Simulation summary

CsBaSb (space group P-43m, no. 215) by DFT-r2SCAN => calculated band gap 1.6 eV
Ca2Cu3Zn8Al6 (space group R-3m, no. 166) by DFT-r2SCAN => phonon-limited resistivity at 300 K along the best direction in r2SCAN 14.30 μΩ cm, ratio of the highest to the lowest resistivity by direction in r2SCAN 1.03, phonon-limited resistivity at 77 K by Ziman's formula in r2SCAN 2.04 μΩ cm, rise of the phonon-limited resistivity with temperature at 300 K in r2SCAN 0.374 % per K, Drude lifetime of the electrons at 300 K 18.0 fs, plasma energy in r2SCAN 4.32 eV
CdP2 (space group I4122, no. 98) by r2SCAN+rVV10 => calculated band gap 1.0 eV; vs observed: CdP2 (P43212): band gap = 2.02 eV (single crystal, 293 K)
ZrNi2Al4Si(1 1 4) surface (space group I4/mmm, no. 139), no spin by r2SCAN+rVV10 => work function 4.6 eV